1. NaNiF3 [Cmcm]: r²SCAN+rVV10 largest local moment 1.70 μ_B, saturation magnetization 0.00 T, energy advantage of parallel spin alignment over the best alternative arrangement -12 meV per magnetic atom; vs experiment: NaNiF3 (perovskite, Pnma): ordered moment = 2.2 μB (for Ni, neutron diffraction); NaNiF3 (phase not stated): saturation moment per atom = 0.0118 μB (in a saturating field, 77 K, weak ferromagnetic moment of canted antiferromagnet)
2. Cs4Rb2Br3Cl3 [I4/mmm]: r²SCAN+rVV10 ρ 4.16 g/cm3, E_hull (compound itself excluded from the hull) 16 meV/atom, cohesion energy 3.26 eV per atom
3. TlCd2Cl5 [P-3m1]: HSEsol calculated energy gap 4.32 eV
4. MnCrIr2O5F3 [Pmn2_1, #31]: r²SCAN+U ρ 7.79 g/cm3, E_hull (compound itself excluded from the hull) 28 meV/atom, density of states at the Fermi energy 0.21 per eV per atom
5. Li2NiF5 [Immm, #71]: r²SCAN+U largest local moment 0.89 μ_B, saturation magnetization 0.00 T, energy advantage of parallel spin alignment over the best alternative arrangement -77.6 meV per magnetic atom
6. BaFe2OS2 [Pmmn, #59], transition: Néel: r²SCAN linear response Curie-Weiss temperature from linear response -895 K, magnon band width W_mag (linear-response method) 126 meV, spin-wave velocity (linear response) 45.6 km s⁻¹
7. Rb2CuAuBr6 [I4/mmm, #139]: HSEsol calculated energy gap 1.18 eV
8. CaNiRu [Imma, #74]: DFT-r2SCAN ρ 6.69 g/cm3, cohesion energy 4.38 eV per atom, density of states at the Fermi energy 0.79 per eV per atom
9. CsFeCr4Se8 [C2/m]: DFT-r2SCAN average volume per atom 22.4 A^3/atom
10. Rb2MgFeF6 [I4/mmm, #139]: DFT-r2SCAN average volume per atom 13.9 A^3/atom
11. Cu2MnSiS4 [Pmn2_1, #31]: DFT-r2SCAN largest local moment 4.17 μ_B, saturation magnetization 0.00 T, energy advantage of parallel spin alignment over the best alternative arrangement -6 meV per magnetic atom; vs experiment: ordered moment = 4.1 μB (for Mn, give or take 0.1, at 2 K, by neutron diffraction, on a powder)
12. NbNiAl [Cmcm, #63]: r²SCAN+rVV10 ρ 7.09 g/cm3, E_hull (compound itself excluded from the hull) -10 meV/atom, cohesion energy 5.63 eV per atom, density of states at the Fermi energy 0.67 per eV per atom
13. Y4C3 [I-43d]: diffusion Monte Carlo on cohesion (with LDA's fixed nodes) atomisation energy per atom calculated with diffusion QMC 6.16 eV per atom
14. CuBeBSe3 [C222_1, #20]: DFT-HSE06 calculated minimum direct band gap 2.84 eV, ρ 5.22 g/cm3, E_hull (compound itself excluded from the hull) 20 meV/atom
15. CrPu2VO6 [P2_1/c, #14]: DFT-r2SCAN calculated minimum direct band gap 0.11 eV
16. LiTiF4 [I4_1/a, #88]: DFT-r2SCAN average volume per atom 9.9 A^3/atom